DFT results

Formula, Symmetry, expt., Method, Result
CaTe, P63/mmc, -, r2SCAN+rVV10, mean Bader atomic volume of calcium 14.8 Å³; mean Bader atomic volume of tellurium 49.8 Å³
RbBe2P3O10, C2/c, volume = 13.11 Å³/atom (diffraction), DFT-r2SCAN, volume 13.2 Å3/atom
Mg2AuIn8, P4/mmm, -, DFT-r2SCAN, mean Bader atomic volume of magnesium 8.7 Å³; mean Bader atomic volume of gold 26.1 Å³; mean Bader atomic volume of indium 27.9 Å³
MoSbO5, P21/c, -, r2SCAN+U, B/G ratio 1.43; speed of longitudinal sound waves 5.78 km/s; transverse elastic wave velocity vt 3.48 km/s; vm 3.84 km/s; TD 493 K; lower limit of lattice thermal conductivity 1.3 W m⁻¹ K⁻¹